Computed values

orthorhombic HfGeO₄ (Cmmm, #65) by GW (G0W0@PBEsol) -> calculated smallest direct gap 3.591 eV
tetragonal Pb₂HfTiO₆ (P4/mmm, #123), at 15 GPa by PBE0 -> calculated smallest direct gap 3.476 eV
tetragonal TaO₂Br (P4/mmm, #123) by PBE0@PBE -> calculated smallest direct gap 4.194 eV
rutile TiO2 (P42/mnm) by GW (G0W0@PBE) -> calculated smallest direct gap 3.196 eV [expt.: smallest direct gap = 3.2 eV (rutile)]
monoclinic Cs₂HgBr₄ (P2₁, #4) by HSE06@PBE -> calculated smallest direct gap 3.546 eV
Tl4PbI6 (Pbam) by LAK -> calculated smallest direct gap 2.704 eV [expt.: band gap = 2.35 eV (295 K, optical absorption edge)]
pseudocubic CdIn₂Se₄, ε_biax = +1% in the (001) plane by DFT (r2SCAN) -> calculated smallest direct gap 1.319 eV [expt.: unstrained CdIn2Se4 (α, P-42m): smallest direct gap = 1.65 eV (thermoreflectance)]
SnSi2C3 (Cm), -0.75% biaxial strain in the (001) plane by DFT (r2SCAN) -> calculated smallest direct gap 1.573 eV
monoclinic Ga₆AlN₇ (C2/m, #12), in the Sc₆AlN₇ lattice by HSE06+D3(BJ)-ATM -> calculated smallest direct gap 1.568 eV
monoclinic LaScHf₂O₇ (C2, #5), in the YScHf₂O₇ lattice by optB88-vdW -> calculated smallest direct gap 4.409 eV
cubic pyrochlore Ca₂Ta₂O₇ by HSE06@PBE -> calculated smallest direct gap 4.315 eV
orthorhombic NaLaTi₂O₆ (Amm2, #38), +5.4% shear deformation between [010] and [001] by DFT-PBE -> calculated smallest direct gap 2.746 eV
wurtzite MgO (P6₃mc, #186) by DFT (r2SCAN) -> calculated smallest direct gap 4.220 eV [expt.: MgO (Fm-3m): band gap = 7.7 eV (direct, optical)]
MgLaScO4 (I4mm) by DFT-PBEsol -> calculated smallest direct gap 2.889 eV
rhombohedral K₄CdP₂ (R3̄m, #166), uniaxially strained by -1.6% along [112̄0] by HSE06@PBE -> calculated smallest direct gap 1.547 eV
rhombohedral CsBiF₆ (R3̄, #148), ε_biax = -0.5% in the (0001) plane by HSE06@PBE -> calculated smallest direct gap 5.072 eV
orthorhombic AlB₂N₃ (Amm2, #38) by HSE06@PBE -> calculated smallest direct gap 4.475 eV
rhombohedral YLuO₃ (R3c, #161) by hybrid DFT (HSE06) -> calculated smallest direct gap 6.077 eV
orthorhombic SrHgPBr (Pmm2, #25) by PW91 -> calculated smallest direct gap 1.145 eV
orthorhombic ordered Si₀.₂₅Ge₀.₇₅O₂ (Immm, #71) by DFT (LDA) -> calculated smallest direct gap 2.220 eV
orthorhombic W₃MoSe₆Te₂ (Pmm2, #25) by PBE+D3(BJ) -> calculated smallest direct gap 0.843 eV
alpha-MgCl₂, ε_biax = +1.2% in the (0001) plane by HSE06@PBE -> calculated smallest direct gap 6.784 eV [expt.: unstrained MgCl2 (R-3m): band gap = 9.2 eV]
tetragonal Li₂SrSnS₄ (I4̄2m, #121), uniaxial [100] strain of +2.4%, laterally clamped by HSE06@PBE -> calculated smallest direct gap 3.565 eV [expt.: unstrained Li2SrSnS4 (I-42m): band gap = 3.1 eV (powder, optical absorption edge)]
InAlPAs (Pmm2) by GW (G0W0@PBEsol) -> calculated smallest direct gap 1.786 eV